{"compound": "Cr₃VSeS₅", "space_group": "#1", "method": "PBEsol", "remark": "not the ground state", "mean atomic volume [Å³ per atom]": 16.6}
{"compound": "ordered Si₀.₃₇₅Ge₀.₆₂₅", "space_group": "#160", "method": "PBEsol", "mean atomic volume [Å³ per atom]": 21.7}
{"compound": "In₂MgBa", "space_group": "#225", "method": "LDA", "mean atomic volume [Å³ per atom]": 27.6}
{"compound": "AlIn₂N₃", "space_group": "#119", "method": "r2SCAN", "mean atomic volume [Å³ per atom]": 13.7}
{"compound": "Ti3Al2", "space_group": "R-3m", "method": "WC", "mean atomic volume [Å³ per atom]": 16.1}
{"compound": "Ti₂SiC", "space_group": "#160", "method": "vdW-DF2", "mean atomic volume [Å³ per atom]": 13.7}
{"compound": "Cu₂MgSr", "space_group": "#160", "method": "SevenNet-l3i5 (machine-learned potential)", "mean atomic volume [Å³ per atom]": 23.2}
{"compound": "Al2S2Te", "space_group": "C2/m", "method": "r2SCAN+D3(BJ)", "mean atomic volume [Å³ per atom]": 23.8}
{"compound": "ordered GaP₀.₈Sb₀.₂", "space_group": "#160", "method": "r2SCAN", "mean atomic volume [Å³ per atom]": 21.8}
{"compound": "chromium diboride", "space_group": "#166", "method": "r2SCAN-L", "mean atomic volume [Å³ per atom]": 7.8, "lab value": "CrB2 (P6/mmm): volume = 7.82 Å³/atom (diffraction)"}
{"compound": "SnLiCsBr₄Cl₂", "space_group": "#5", "method": "PBEsol", "mean atomic volume [Å³ per atom]": 34.8}
{"compound": "WMoSi2", "space_group": "P-6m2", "method": "SCAN", "mean atomic volume [Å³ per atom]": 14.6}
{"compound": "PoTeCl₂", "space_group": "#12", "method": "LDA", "mean atomic volume [Å³ per atom]": 27.5}
{"compound": "Al₂CuPSe₂", "space_group": "#119", "method": "PET-OMat-S (machine-learned potential)", "mean atomic volume [Å³ per atom]": 21.7}
{"compound": "AuS₂Cl", "space_group": "#20", "method": "HSE06+D3", "mean atomic volume [Å³ per atom]": 25.2}
{"compound": "Hg2SeTe", "space_group": "Pmn21", "method": "PET-OMAD-S (machine-learned potential)", "mean atomic volume [Å³ per atom]": 31.6}
{"compound": "Sn₃Si₆C", "space_group": "#44", "system": "at 4 GPa", "method": "OFR2", "mean atomic volume [Å³ per atom]": 20.6}
{"compound": "ordered Ge₀.₃Si₀.₇", "space_group": "#160", "method": "r2SCAN", "mean atomic volume [Å³ per atom]": 20.9}
{"compound": "GaPtNb", "space_group": "#216", "method": "PBEsol", "mean atomic volume [Å³ per atom]": 17.9}
{"compound": "PtAg₂SrGe", "space_group": "#107", "method": "HSE06", "mean atomic volume [Å³ per atom]": 21.5}
{"compound": "zinc orthovanadate", "space_group": "#2", "method": "HSE06", "mean atomic volume [Å³ per atom]": 12.6}
{"compound": "ordered Na₀.₅Li₀.₅Cl₀.₅Br₀.₅", "space_group": "#25", "method": "r2SCAN", "mean atomic volume [Å³ per atom]": 27.0}
{"compound": "Ag₂Cu₃Pt", "space_group": "#164", "method": "PBEsol", "mean atomic volume [Å³ per atom]": 13.9}
{"compound": "ZnPdCa₂P₂", "space_group": "#187", "method": "PBEsol", "mean atomic volume [Å³ per atom]": 19.5}